PBE gives Pt3Cu (space group Pmmm) (at 7.5 GPa) a DOS near E_F (about ±0.2 eV) of 1.347 states/eV per atom.
PBE+D3 predicts that monoclinic Si₃CO₈ (space group C2) has an average electron effective mass of 0.84 m_0.
optB88-vdW gives orthorhombic HfSiO₄ (space group Fmmm) (-0.8% uniaxial strain along [010]) (remark: doubtful) a reciprocal of the direction-averaged inverse hole effective mass of 1.810 m_0.
PBEsol predicts that cubic TiS₂ (space group Fm3̄m) (remark: doubtful) has a DOS near E_F (about ±0.2 eV) of 0.946 states/eV per atom.
PBEsol predicts that Ba2MnVO6 (space group Pmm2) has an atomic volume of 12.1 Å³/atom.
r2SCAN predicts that ZrO2 (space group P42/nmc) (at 6 GPa) has an atomic volume of 11.0 Å³/atom. Experimentally, ZrO2 (P42/nmc) at ambient pressure has a volume of 11.16 Å³/atom (diffraction).
PBE predicts that trigonal LaAl₂Ga₂ (space group P3̄m1) has a ΔE_f of -0.34 eV per atom.
PBEsol predicts that cubic Ba₂TiTaO₆ (space group Fm3̄m) has an atomic volume of 13.2 Å³/atom.
r2SCAN+D3(BJ) predicts that trigonal SnSi₇C₈ (space group P3m1) (-3% uniaxial strain along [0001]) has a low-frequency dielectric constant of 10.2.
PET-OMAD-S (machine-learned potential) gives InGaSTe (space group Pmn21) (+3% uniaxial strain along [100]) an atomic volume of 25.3 Å³/atom.
r2SCAN predicts that monoclinic In₃AlP₄ (space group Pm) has an atomic volume of 24.3 Å³/atom.
LDA gives rhombohedral Bi₂Te₃ (space group R3̄m) (-1.5% biaxial strain in the (0001) plane) (remark: doubtful: the gap is so narrow that the bands may be inverted) an average electron effective mass of 0.08 m_0. In experiments on unstrained Bi2Te3 (tetradymite, R-3m), the electron mass is 0.58 m_e (density-of-states).